First-principles data

formula, space group, theory, remark, calculated bandgap [eV], lab value
monoclinic Ag1 Nd1 O12 P4, #14, HSE, 4f levels left out, 5.73, -
monoclinic C₁₁H₂₀N₂O, #4, HSE, -, 5.99, -
triclinic Li5 O8 Rh3, #2, HSE, -, 0.27, -
monoclinic Ni2 Sb2 Sc1 Y1, #6, HSE, -, 0.38, -
orthorhombic Pd1 Sr3, #62, r²SCAN, -, 0.00, -
HfZrCo2H6, Amm2, HSE, -, 0.00, -
orthorhombic Mn1 O8 Sb1 Ti2, #65, r²SCAN+U, -, 1.20, -
MoP4O12, C2/c, HSE, -, 2.22, -
C12H8CdN4O2, P21/c, HSE, -, 2.97, -
PdPtSn, P63/mmc, HSE, -, 0.00, -
monoclinic B2 Ba2 Ni1 O6, #12, HSE, -, 5.17, -
tetragonal Au12 Cu3 Zn1, #123, r²SCAN, -, 0.00, -
monoclinic ordered Ta₀.₅Nb₀.₅CoSn, #6, HSE, -, 1.48, -
triclinic Ag2 Cu1 F8 Pb1, #2, HSE, -, 1.91, -
monoclinic As1 Cs1 S1, #12, HSE, -, 1.17, -
hexagonal Ir1 Rh1 Si2 Zn4, #187, r²SCAN, -, 0.00, -
monoclinic zinc monoarsenide, #8, r²SCAN, -, 0.00, ZnAs (Pbca): band gap = 0.9 eV (diffuse reflectance)
hexagonal terbium(III) hydroxide, -, r²SCAN, 4f levels left out, 4.35, -
hexagonal ordered W₀.₅Mo₀.₅TeSe, #187, HSE, -, 0.62, -
triclinic Br2 Ni5 O12 Se4, #2, HSE, -, 4.27, -
TiVCoAl, F-43m, HSE, -, 0.68, -
orthorhombic Ga2 La2 Si1, #63, r²SCAN, -, 0.00, -
monoclinic Cl5 Cs1 Pu1, #15, HSE, -, 2.48, -
cubic Am1 Ba2 Ir1 O6, #225, HSE, -, 0.00, -
orthorhombic Gd1 S3 Tl1 Zn1, #63, HSE, -, 3.16, -
tetragonal Ge2 Hf1 Pd7, #139, r²SCAN, -, 0.00, -
rhombohedral Cr1 Nb3, #166, r²SCAN, -, 0.00, -
monoclinic Np1 O8 Rb1 S2, #14, HSE, -, 4.08, -
tetragonal Al3 Pd1 Pt4 Y2, #115, r²SCAN, -, 0.00, -
tetragonal Ag2 K2 S4 Ti1, #132, r²SCAN+rVV10, -, 1.67, -
triclinic C₁₄H₁₂O₈S₄, #2, HSE, -, 1.58, -
AgTiF6, P-1, GW (G0W0 from r²SCAN), -, 3.52, -